Simulation summary

## brookite titanium(IV) oxide (space group Pbca, #61)
B3LYP results
calculated lowest direct band-gap energy E_dir: 4.134 eV
experimental value: band gap = 3.1 eV (brookite)

## Pb6S2SeTe3 (space group C2/m), +1.5% biaxial strain in the (001) plane, other dimensions held
HSE06 results
calculated lowest direct band-gap energy E_dir: 1.137 eV
median photon energy of the optical transitions: 2.790 eV

## Ba2MgUO6 (space group Fm-3m, #225), +2% biaxial strain in the (111) plane
PBEsol results
calculated lowest direct band-gap energy E_dir: 2.091 eV

## Lu4Sn3GeO14 (space group R-3m, #166)
HSE06 results
calculated lowest direct band-gap energy E_dir: 4.570 eV

## AlSiO3 (space group P-31m, #162), +1.5% biaxial strain in the (0001) plane, other dimensions held
r2SCAN-L results
calculated lowest direct band-gap energy E_dir: 5.644 eV

## stibivanite (Sb2VO5) (space group C2/c, #15), spins alternating (001) planes
HSE06 results
calculated lowest direct band-gap energy E_dir: 3.612 eV
highest spin moment of any atom: 1.029 μ_B

## W3MoSe6Te2 (space group Pmm2, #25), +2.25% shear strain between [010] and [001]
optB88-vdW results
calculated lowest direct band-gap energy E_dir: 0.843 eV

## α-zinc pyrovanadate (space group C2/c, #15), at 1.5 GPa
HSE06 results
calculated lowest direct band-gap energy E_dir: 4.048 eV

## HgMgSeTe (space group P-4m2, #115)
PBEsol results
calculated lowest direct band-gap energy E_dir: 0.456 eV

## SbInO3 (space group Pnma), +1.2% shear strain between [010] and [001]
evGW0@r2SCAN results
calculated lowest direct band-gap energy E_dir: 3.221 eV

## C10H2F4O2Se (space group P-1, #2)
r2SCANh results
calculated lowest direct band-gap energy E_dir: 3.968 eV

## Li4Sr4Bi3Sb (space group I4mm, #107)
LDA results
calculated lowest direct band-gap energy E_dir: 0.655 eV

## Mg2AgAlSe4 (space group I-42m)
PBE0 results
calculated lowest direct band-gap energy E_dir: 3.567 eV

## Lu2Si2O7 (lutetium disilicate) (space group C2/m, #12)
r²SCAN results
calculated lowest direct band-gap energy E_dir: 5.284 eV
experimental value: optical gap = 7.15 eV (10 K, exciton peak in synchrotron VUV luminescence excitation)

## Cd2Sc3AlO8 (space group R-3m, #166), on the lattice of Zn2Sc3AlO8
PBEsol results
calculated lowest direct band-gap energy E_dir: 2.926 eV

## Lu2S3 (lutetium sesquisulfide) (space group R-3m, #166)
HSE06+D3 results
calculated lowest direct band-gap energy E_dir: 3.602 eV
median photon energy of the optical transitions: 7.128 eV

## In2Ge2S7 (space group C2/m, #12)
HSE06 results
calculated lowest direct band-gap energy E_dir: 0.781 eV

## LaHfSbO6 (space group P312, #149), +0.5% biaxial strain in the (11-20) plane
PBEsol0 results
calculated lowest direct band-gap energy E_dir: 5.854 eV
median photon energy of the optical transitions: 11.41 eV

## rhombohedral potassium metaniobate
HSE06 results
calculated lowest direct band-gap energy E_dir: 4.878 eV

## Pb2MoWO8 (space group I-4, #82), on the lattice of Ba2MoWO8
B1WC results
calculated lowest direct band-gap energy E_dir: 4.654 eV

## Mg3Zn3Se5Te (space group P3m1, #156)
WC results
calculated lowest direct band-gap energy E_dir: 0.712 eV

## CuNCO (space group P2_1/m, #11), +1.5% biaxial strain in the (001) plane, other dimensions held
GW (G0W0 from HSE06) results
calculated lowest direct band-gap energy E_dir: 5.373 eV

## K2HgSiTe4 (space group I-42m, #121), -0.75% uniaxial strain along [001]
PBE0 results
calculated lowest direct band-gap energy E_dir: 2.340 eV
energy difference ΔE with respect to the unstrained lattice: 0.397 meV atom⁻¹
uniaxial stress (tension positive): -0.380 GPa

## Rh4Sb4SeS3 (space group R3, #146)
SCAN+rVV10 results
calculated lowest direct band-gap energy E_dir: 1.326 eV